First-principles data

When a neutral Ag vacancy (V(Ag)) in AgAl (Pmmn) (in-plane strain: -1.2% biaxial, plane: (010), cell size: 32 atoms, μ_Ag at the Ag-rich limit) is calculated with PBE, the formation energy is 0.67 eV.
When a sheet of β-GaS (P63/mmc) (3 layers) is calculated with PBE+D3(BJ), the mean distance to the nearest neighbour is 2.356 Å, the height between the outermost atoms is 20.19 Å and the mean spacing of the layers is 7.760 Å.
When hexagonal FeMnP (P-62m) is calculated with r2SCAN, the volume is 11.5 Å³/atom.
We ran SevenNet-l3i5+D3(BJ) (machine-learned potential) on a neutral In vacancy (V(In)) in wurtzite indium phosphide (P6_3mc) (36-atom cell, In-rich growth conditions) and found that its formation energy is 3.10 eV.
We ran PBEsol on Sc substituting for Ta (site 3 of 3) in Ta3WMo3 (R3m) (under -2.25% of biaxial strain in the (0001) plane, 1 in 12) and found that its substitution energy is 0.89 eV.
We ran r²SCAN+SOC on the (101) surface of PtPb4 (P4/nbm) (6.7 Å film) (remark: doubtful: it includes the strain energy of another functional's geometry) and found that its surface energy is 0.36 J/m2.
We ran PBE+D3(BJ) on N substituting for S (site 2 of 3) in Pt2S3Te (P3m1) (1 in 12) and found that its density of states within about 0.4 eV of the Fermi level is 0.277 states/eV per atom.
We ran PBE on N2OTi2 (Cmc2_1) and found that its electron effective mass is 0.94 m_e.
When the (100) surface of LiFeP (P4/nmm) (9.1 Å film) is calculated with PET-OMat-S (machine-learned potential), the surface energy is 1.51 J/m2.
We ran PBE on gallium-I and found that its volume is 20.5 Å³/atom. Measurements on it find a volume of 19.47 Å³/atom (diffraction).
When tetragonal strontium zirconate (I4/mcm) is calculated with PBEsol, the formation energy is -3.41 eV/atom. Measurements on SrZrO3 (Pnma) find a formation enthalpy of -1767.3 kJ/mol, or -3.6634 eV/atom (298 K).
We ran PBE+D3(BJ) on neutral Sn on the Bi site (Sn(Bi)) in Bi2Sb2SnTe7 (P-3m1) (cell size N_atoms = 36) and found that its mean outward shift of the defect site's first shell of neighbours is -0.018 Å and its largest shift of a host atom is 0.053 Å.
We ran PET-OMAD-S (machine-learned potential) on Al2N5Sc2Y (R3m) and found that its elastic constant C44 is 121.6 GPa and its Poisson's ratio (Hill average) is 0.225.
When the (10-11) BaCd2P2 surface (P-3m1) (film thickness 10.3 Å) is calculated with PBE0@PBE, the electron affinity is 2.14 eV.
We ran PBE+D3(BJ) on a free-standing 2D crystal of BiSbSeTe2 (C2/m) (2 layers thick) and found that its electron affinity is 4.47 eV.
We ran PBE+D3(BJ) on a free-standing 2D crystal of BiSbTe3 (R3m) (3 layers thick) (remark: doubtful) and found that its electron affinity is 4.43 eV.